Simulation summary

| Formula | Symmetry | System | Functional | Remark | ω_max(Γ) [cm^-1] | measured |
|---|---|---|---|---|---|---|
| Hf2V3Ni | R-3m, no. 166 | cell parameters taken from Ta2V3Ni | PBEsol | without LO-TO splitting | 368 | - |
| alpha-cristobalite silicon dioxide | - | under biaxial strain of +1% in the (110) plane | PBEsol | without LO-TO splitting | 1183 | unstrained SiO2 (P41212): highest zone-centre phonon = 1196 cm⁻¹ (powder, infrared spectroscopy) |
| Ca2PtGaO6 | R-3 | at 16 GPa | HSE06 | without LO-TO splitting | 853 | - |
| In7AlSb8 | F-43m, no. 216 | - | r2SCAN | without LO-TO splitting | 283 | - |
| H4NF | P-43m | - | LDA | without LO-TO splitting | 2981 | H4NF (P63mc): highest zone-centre phonon = 2876 cm⁻¹ (powder, Raman spectroscopy) |
| CsNaHgTe2 | I-4m2, no. 119 | - | vdW-DF-C09 | without LO-TO splitting | 203 | - |
| Fe2MnPd | Cmmm, no. 65 | - | r2SCAN | not the ground state; doubtful; without LO-TO splitting | 286 | - |
| SrSn4Se5 | Immm, no. 71 | under uniaxial strain of -1% in the [010] direction | r2SCAN | without LO-TO splitting | 190 | - |
| Zr2Pt2SnSi | R3m, no. 160 | - | PBEsol | without LO-TO splitting | 281 | - |
| La3AlO | Pm-3m, no. 221 | +3.38% shear, axes [110] and [001] | HSE06 | without LO-TO splitting | 362 | - |
| Ti4Mo | C2/m, no. 12 | - | PBEsol | without LO-TO splitting | 236 | - |
| Sc4Al3N7 | R3m | - | PET-OMat-S (machine-learned potential) | without LO-TO splitting | 709 | - |
| magnesium molybdate (MgMoO4) | Cmcm, no. 63 | - | PET-OMAD-S (machine-learned potential) | without LO-TO splitting | 945 | - |
| monoclinic NiTi | - | +2.4% shear, axes [100] and [010] | PBEsol | doubtful: it relaxed to a cell whose proportions differ from the given one's by over 8%; without LO-TO splitting | 254 | - |
| W2VB4 | Immm, no. 71 | - | PBEsol | without LO-TO splitting | 921 | - |
| Ba6SeSTe4 | C2/m, no. 12 | - | PET-MAD-S 1.6 (machine-learned potential) | without LO-TO splitting | 173 | - |
| Zn4InGaO7 | P63/mmc, no. 194 | under biaxial strain of +1.2% in the (0001) plane | r2SCAN | without LO-TO splitting | 634 | - |
| AgGa2AsSe2 | I-4m2, no. 119 | - | PET-MAD-S 1.6 (machine-learned potential) | without LO-TO splitting | 265 | - |
| Ba2LaTaO6 | C2/m, no. 12 | under biaxial strain of -1% in the (001) plane | PBEsol | without LO-TO splitting | 777 | - |
| Sc2NiBi | Amm2 | - | PBEsol | without LO-TO splitting | 224 | - |
| RbKZnO2 | I4mm, no. 107 | - | PET-MAD-S 1.6 (machine-learned potential) | without LO-TO splitting | 770 | - |
| Zr3ScCd4 | I4mm, no. 107 | - | r2SCAN | without LO-TO splitting | 227 | - |
| AsAt3 | R-3 | at 6 GPa | rVV10 | without LO-TO splitting | 182 | - |
| Pt2CoAl3 | P4/mmm, no. 123 | +1.5% strain along [110], no Poisson relaxation | PBEsol | without LO-TO splitting | 340 | - |
| Ca4Bi6O13 | Amm2, no. 38 | under 5 GPa | MACE-MPA-0+D3(BJ) (machine-learned potential) | without LO-TO splitting | 695 | - |
| CuAl2-type AgIn2 | - | -4.5% biaxial (110) strain at constant perpendicular cell length | r2SCAN | without LO-TO splitting | 213 | - |
| rock-salt scandium mononitride | Fm-3m, no. 225 | - | HSE06 | without LO-TO splitting | 311 | ScN (Fm-3m): highest zone-centre phonon = 340.7 cm⁻¹ (film, spectroscopic ellipsometry) |
| MoPt2-type VPt2 | Immm, no. 71 | under biaxial strain of -1% in the (001) plane | MEAM (force field) | without LO-TO splitting | 256 | - |
| AgSbS2 | Pnma | - | HSE06+D3(BJ) | without LO-TO splitting | 360 | - |
| CaAgSeCl | R-3m, no. 166 | +3% biaxial (0001) strain at constant perpendicular cell length | MACE-MPA-0+D3(BJ) (machine-learned potential) | without LO-TO splitting | 244 | - |
| fluorite-type PtIn2 | - | +1.5% shear, axes [110] and [001] | PBEsol | without LO-TO splitting | 141 | - |
| MgHg4STe4 | I-4m2, no. 119 | under biaxial strain of +1.5% in the (001) plane | N12 | without LO-TO splitting | 256 | - |